Simulation summary

* SrReN<sub>3</sub> [P2<sub>1</sub>/c, No. 14]: G0W0 with spin-orbit coupling theoretical energy gap 2.64 eV
* Ag<sub>2</sub>CdGeSe<sub>4</sub> [Pc, No. 7]: HSE06 theoretical energy gap 1.27 eV
* TlTeI<sub>3</sub> [P1, No. 1]: HSE06 theoretical energy gap 2.05 eV
* Cu<sub>2</sub>ZnSiTe<sub>2</sub>S<sub>2</sub> [C2, No. 5]: HSE06 theoretical energy gap 1.78 eV
* Zn<sub>2</sub>CoTa<sub>2</sub>O<sub>8</sub> [C2/c, No. 15]: HSE06 theoretical energy gap 4.29 eV
* ordered In<sub>0.25</sub>Al<sub>0.75</sub>Te [P6<sub>3</sub>mc, No. 186]: G0W0 with spin-orbit coupling theoretical energy gap 1.99 eV
* beta-La<sub>2</sub>WO<sub>6</sub> [P2<sub>1</sub>2<sub>1</sub>2<sub>1</sub>, No. 19]: HSE06 theoretical energy gap 4.77 eV
* Ca3Ti2O7 [Cmc21]: r²SCANh theoretical energy gap 3.77 eV [observed: band gap = 3.94 eV (single crystal, 300 K, optical absorption)]
* CdAlSbSe [R3m, No. 160]: HSE06 theoretical energy gap 1.03 eV
* Hf<sub>4</sub>AlC<sub>2</sub> [P6<sub>3</sub>/mmc, No. 194]: r²SCAN+rVV10 theoretical energy gap 0.00 eV
* 4H-SnSe<sub>2</sub>: an optimally tuned hybrid with spin-orbit coupling theoretical energy gap 0.81 eV [observed: SnSe2 (P-3m1): band gap = 1.0 eV]
* SrGa<sub>2</sub>S<sub>4</sub> [Cccm, No. 66]: r²SCAN theoretical energy gap 3.14 eV [observed: SrGa2S4 (orthorhombic, Fddd): band gap = 4.4 eV]
* BaPt(BO<sub>3</sub>)<sub>2</sub> [R-3, No. 148]: HSE06 theoretical energy gap 3.93 eV
* Mg<sub>3</sub>Ga<sub>2</sub>Se<sub>6</sub> [R3, No. 146]: r²SCAN+U theoretical energy gap 1.83 eV
* LaCF [C2/m, No. 12]: HSE06 with spin-orbit coupling theoretical energy gap 0.00 eV
* PbGeS3 [P21/c]: HSE06 theoretical energy gap 2.70 eV [observed: band gap = 2.57 eV (monoclinic)]